DFT results

At the HSE06@PBE level, the barium rhenium hydride Ba<sub>3</sub>ReH<sub>7</sub> (P6<sub>3</sub>/mmc, hexagonal) shows a calculated energy gap of 1.14 eV. At the DFT (LDA) level, the tantalum platinum selenide TaPt<sub>2</sub>Se<sub>6</sub> (P-3m1, trigonal) shows a N(E) within ~0.2 eV of E<sub>F</sub> of 0.329 states/eV per atom. In experiments on PbSe (Fm-3m), the volume is 28.71 Å³/atom (diffraction). At the DFT (r2SCAN) level, clausthalite (PbSe) shows a volume per atom of 29.5 Å3/atom. According to PBE+D3(BJ), 1T-TaS<sub>2</sub> (P-3m1, trigonal) (at a pressure of 2 GPa) has a calculated energy gap of 0.00 eV. At the DFT-PBE level, a 2D slab of platinum telluride PtTe<sub>2</sub> shows an EA of 3.95 eV. According to MACE-MPA-0+D3(BJ) (machine-learned potential), cristobalite-type BPO<sub>4</sub> (biaxial ε<sub>∥</sub> = +1.5%, (001) plane) has a lowest q = 0 optical phonon frequency ν<sub>opt</sub> (minus sign if imaginary) of 216.6 cm-1. In experiments on unstrained InGaZnO4 (amorphous), the electron mass is 0.34 m_e. At the r2SCAN+rVV10 level, the indium gallium zinc oxide InGaZnO<sub>4</sub> (R3m, rhombohedral) (biaxial ε<sub>∥</sub> = +1.6%, (0001) plane) shows a conduction-band effective mass of 0.22 mₑ. At the DFT-PBEsol level, the cesium silver copper oxide Cs<sub>2</sub>AgCuO<sub>2</sub> (C2/m, monoclinic) (remark: doubtful) shows a conduction-band effective mass of 1.06 mₑ. At the DFT (LDA) level, alpha-cristobalite-like CO<sub>2</sub> (P4<sub>1</sub>2<sub>1</sub>2, tetragonal) shows a hole conductivity effective mass (directional harmonic mean) of 1.373 mₑ. In experiments on CdSe (wurtzite, P63mc), the zone-centre TO phonon is 166 cm⁻¹ (A1 (E parallel to c)). At the r2SCAN+rVV10 level, B1 CdSe (remark: without LO-TO splitting) shows a highest-frequency Γ mode without LO–TO splitting of 99 cm-1. According to mBJ, the magnesium copper gallium oxide Mg<sub>4</sub>CuGaO<sub>6</sub> (P2/m, monoclinic) (at a pressure of 2 GPa) (remark: doubtful) has a hole conductivity effective mass (directional harmonic mean) of 4.481 mₑ. Experimentally, ZnCl2 (α, I-42d) has a refractive index of 1.687 (at 589 nm, lower of two principal indices). At the DFT-PBE level, the zinc chloride ZnCl<sub>2</sub> (P4<sub>2</sub>/mnm, tetragonal) shows a lowest q = 0 optical phonon frequency ν<sub>opt</sub> (minus sign if imaginary) of -82.48 cm-1, a mean clamped-ion dielectric constant of 3.742, a static refractive index n(0) averaged over directions of 1.934 and a linear birefringence (e-ray index minus o-ray index) of 0.072. At the DFT (r2SCAN) level, the ruthenium nickel silicide Ru<sub>2</sub>NiSi<sub>6</sub> (I4/mmm, tetragonal) shows a volume per atom of 14.2 Å3/atom. Measurements on La2O2Se (P-3m1) find a volume of 20.44 Å³/atom (diffraction). According to DFT-PBEsol, La<sub>2</sub>O<sub>2</sub>Se (P-3m1, trigonal) has a volume per atom of 20.1 Å3/atom. At the DFT-PBE level, PbSn intermetallic (R-3m, rhombohedral) (biaxial ε<sub>∥</sub> = -3%, (10-10) plane) shows a volume per atom of 29.8 Å3/atom. At the DFT-PBEsol level, alumotantite (AlTaO<sub>4</sub>) (+2% [010] uniaxial strain) shows a distance from tantalum to the furthest atom in its first coordination sphere of 2.093 Å and a ⟨ε<sub>⊥</sub>⟩ of -0.574 %. At the LDA+U level, Cu2InAlO4 (Imm2) (-1% biaxial strain in the (100) plane) shows a calculated E<sub>g</sub>^dir of 1.263 eV. According to DFT (LDA), the tin sulfide SnS<sub>2</sub> (I-42d, tetragonal) (biaxial ε<sub>∥</sub> = -3%, (100) plane) has a volume per atom of 24.2 Å3/atom. At the rev-vdW-DF2 level, AlB7N8 (Amm2) shows a lattice parameter along the a axis of 2.571 Å, a b-axis length of 12.84 Å, a c-axis lattice parameter of 9.058 Å, a ρ of 2.385 g/cm³ and a mean nearest-neighbour distance of 1.467 Å. At the PET-MAD-S 1.6+D3(BJ) (machine-learned potential) level, ordered Hf<sub>0.5</sub>Ti<sub>0.5</sub>S<sub>2</sub> (P-3m1, trigonal) (-1.2% [0001] uniaxial strain) shows a lowest q = 0 optical phonon frequency ν<sub>opt</sub> (minus sign if imaginary) of 34.17 cm-1. At the DFT-PBEsol level, ordered IrGe<sub>0.5</sub>Si<sub>0.5</sub> (P2<sub>1</sub>/m, monoclinic) shows a N(E) within ~0.2 eV of E<sub>F</sub> of 0.507 states/eV per atom. According to DFT (r2SCAN), ordered Hf<sub>0.5</sub>Ti<sub>0.5</sub>N (C2, monoclinic) ((001)-plane biaxial strain: +2.4%, cell clamped out of plane) has a N(E) within ~0.4 eV of E<sub>F</sub> of 0.401 states/eV per atom. According to RPBE, GaBAsSb (P3m1) has a N(E) within ~0.2 eV of E<sub>F</sub> of 0.405 states/eV per atom and an average Fermi velocity of 8.415 10⁵ m/s. As measured, unstrained SiC (4H, P63mc) has a = 3.08 Å (may contain about 1 at% Al, X-ray diffraction) and a density of 3.16 g/cm³. At the DFT-PBEsol level, 4H-SiC (P6<sub>3</sub>mc, hexagonal) (biaxial ε<sub>∥</sub> = +4.5%, (0001) plane) shows a lattice parameter along the a axis of 3.218 Å, a c-axis lattice parameter of 9.996 Å, a ρ of 2.970 g/cm³, a mean nearest-neighbour distance of 1.900 Å, a shortest Si–neighbor distance in the first coordination shell of 1.896 Å and a distance from silicon to the furthest atom in its first coordination sphere of 1.954 Å. At the MACE-MPA-0 (machine-learned potential) level, the yttrium aluminum nitride Y<sub>2</sub>Al<sub>3</sub>N<sub>5</sub> (I4/mmm, tetragonal) shows a volume per atom of 11.7 Å3/atom. When SnO2 (tetragonal, P42/mnm) is measured, the formation enthalpy is -580.7 kJ/mol (298 K). At the DFT (r2SCAN) level, the tin oxide SnO<sub>2</sub> (P3<sub>1</sub>21, trigonal) shows a formation energy of -1.45 eV/atom. At the PET-OMat-S (machine-learned potential) level, TlGaSTe (Pm, monoclinic) (remark: doubtful: it relaxed to a cell whose proportions differ from the given one's by over 8%) shows a modulus of rigidity (Hill average) of 7.26 GPa, a Young's modulus (Voigt–Reuss–Hill average) of 18.57 GPa, a Voigt-Reuss-Hill Poisson ratio ν<sub>VRH</sub> of 0.279, an isotropic aggregate V<sub>P</sub> of 2.005 km/s, a polycrystalline transverse sound velocity of 1.110 km/s and a θ<sub>D</sub> from the mean sound velocity of 117.8 K. At the DFT-PBE level, the neodymium chromium carbide NdCr<sub>4</sub>C<sub>4</sub> (P4<sub>2</sub>/nmc, tetragonal) shows a lattice parameter along the a axis of 4.963 Å and a c-axis lattice parameter of 7.370 Å. According to revPBE, the scandium palladium antimonide ScPdSb (F-43m, cubic) (lattice parameters set to ScNiSb values) has a hole conductivity effective mass (directional harmonic mean) of 0.341 mₑ. According to PET-OMAD-S+D3(BJ) (machine-learned potential), MgHg<sub>2</sub>SeTe<sub>2</sub> (P3m1, trigonal) (sheared by +2.25% between the [0001] and [11-20] axes) has a strain energy of 0.440 meV atom⁻¹ and a stress in shear of 0.202 GPa. At the DFT-PBEsol level, TaPt2Te6 (C2/m) shows a formation energy of -0.27 eV/atom. According to revPBE, TiNbRh<sub>4</sub> intermetallic (F-43m, cubic) has a N(E) within ~0.2 eV of E<sub>F</sub> of 1.551 states/eV per atom.